Task: estimate the DFT-HSE06 result for orthorhombic tellurium(IV) oxide (TeO$_2$) (No. 19).
Answer: computed minimum direct band gap 4.41 eV and computed E$_g$ (with SOC) 4.13 eV
When TeO2 (alpha-TeO2 (paratellurite), P41212) is measured, the smallest direct gap is 3.79 eV (powder, diffuse reflectance spectroscopy). When TeO2 (amorphous) is measured, the optical gap is 3.79 eV (UV optical absorption).

Task: estimate the DFT-r2SCAN result for cubic LiAg$_2$GaF$_6$ (No. 225).
Answer: electronic dielectric constant 2.70, lowest zone-center optical phonon frequency -99 cm^-1 and highest Γ-point phonon frequency including LO–TO splitting 571 cm^-1

Q: What does RPBE give for cubic NbPdZn$_2$ (No. 225) (compare: mixture)?
A: The E$_g$ (RPBE) is 0.00 eV.

Task: estimate the DFT-HSE06 result for rhombohedral LiGeBr$_3$ (No. 148).
Answer: computed bandgap energy 3.82 eV

Q: What does DFT-r2SCAN give for trigonal RbSrBiO$_3$ (No. 164)?
A: The r2SCAN high-frequency relative permittivity is 3.56.

Q: What does DFT-PBEsol give for hexagonal ThGa$_2$ (No. 191)?
A: The electrical resistivity due to phonon scattering at 300 K along the least resistive direction is 15.54 μΩ·cm, the electrical resistivity anisotropy ratio (max/min) is 1.61, the phonon-limited electrical resistivity at 77 K from the Ziman formula is 3.38 μΩ·cm, the phonon-limited (1/ρ)(dρ/dT) at T = 300 K is 0.35 % per K, the Drude scattering time τ at 300 K is 37.0 fs and the DFT-PBEsol intraband plasma frequency is 2.73 eV.

Task: estimate the DFT-r2SCAN result for orthorhombic Ti$_2$BeSi (No. 38).
Answer: mean atomic volume 13.9 Å3/atom

Q: What does DFT-r2SCAN give for PmTiSbO6 (P312)?
A: The crystal density is 5.78 g/cc and the energy relative to competing phases is 9 meV/atom.